DFT results

formula & space group & case & theory & volume [Å³/atom] & lab value \\
\hline
AuLaO & P4/nmm, #129 & - & SevenNet-0 (machine-learned potential) & 21.4 & - \\
Cs3TeO3F3 & R3 & - & SevenNet-l3i5 (machine-learned potential) & 22.5 & - \\
MnB₄ (manganese tetraboride) & Pnnm, #58 & - & hybrid DFT (HSE06) & 7.1 & MnB4 (C2/m): volume 7.33 Å³/atom (diffraction) \\
O₈Sr₆Ti & Fm3̄m, #225 & - & DFT (r2SCAN) & 16.8 & - \\
RbIBr₂ (rubidium dibromoiodide) & R3̄m, #166 & - & PBEsol+D4 & 34.8 & - \\
Re₃Si & Pm3̄n, #223 & - & HISS & 13.9 & - \\
AuPdScZn & F4̄3m, #216 & - & DFT (PBEsol) & 16.2 & - \\
P₄SiTl₂Zn & I4̄2m, #121 & - & WC & 22.9 & - \\
Mg₄O₅Zn & R3̄m, #166 & at 3 GPa & DFT (PBEsol) & 9.3 & - \\
Cl₅IIn₂Pb & P1, #1 & - & DFT (PBEsol) & 30.2 & - \\
tetragonal palladium oxide & - & +3% uniaxial deformation along [001] & optB86b-vdW & 12.6 & unstrained PdO (P42/mmc): volume 12.23 Å³/atom (diffraction) \\
AsMg₄N₆P & Cm, #8 & - & PET-OMAD-S (machine-learned potential) & 11.5 & - \\